## Ca6RhCr3O12 [#148]
r²SCAN results
total magnetic moment per atom: 0.14 μB/atom

## MnCo2O4 [#141]
LDA results
total magnetic moment per atom: 0.00 μB/atom
expt.: MnCo2O4 (spinel, Fd-3m): saturation moment per atom = 0.014 μB (0 K, approximate)

## MnB4 (manganese tetraboride) [#58], spins alternating (110) planes
PBE results
total magnetic moment per atom: 0.00 μB/atom

## MoCo2Al [#225], +3% uniaxial strain along [001], other dimensions held
r²SCAN results
total magnetic moment per atom: 0.74 μB/atom

## TiWCoAl3 [#38]
PBEsol results
total magnetic moment per atom: 0.06 μB/atom

## WCrO4 [Cmmm]
SCAN results
total magnetic moment per atom: 0.00 μB/atom

## VMnB4 [#47], +1.2% biaxial strain in the (100) plane
PBE results
total magnetic moment per atom: 0.28 μB/atom

## MnO (manganese monoxide) [#166], -1% biaxial strain in the (0001) plane
PBEsol results
total magnetic moment per atom: 0.00 μB/atom

## monoclinic triiron tetraselenide, spins alternating (010) planes
HSE06 results
total magnetic moment per atom: 0.00 μB/atom
expt.: Fe3Se4 (C2/m): saturation moment per atom = 0.1286 μB (powder, experimental value quoted from Lambert-Andron 1969)

## TiCrO4 [#31], +0.75% shear strain between [010] and [001]
HSE06 results
total magnetic moment per atom: 0.33 μB/atom

## TiNiCuAl [#99], -1.2% biaxial strain in the (001) plane
LDA results
total magnetic moment per atom: 0.00 μB/atom

## inverse spinel Co2SnO4 [#74]
PBE results
remark: not the ground state
total magnetic moment per atom: 0.86 μB/atom

## Sr2ZrRuO6 [#87], +3.6% uniaxial strain along [100]
PBEsol results
total magnetic moment per atom: 0.20 μB/atom

## V3CrP3 [#12]
PBE results
total magnetic moment per atom: 0.00 μB/atom

## TaFeSb [#216], on the lattice of VFeSb
PBEsol results
total magnetic moment per atom: 0.00 μB/atom

## KFe2S6 [#227]
RPBE results
remark: not the ground state
total magnetic moment per atom: 0.46 μB/atom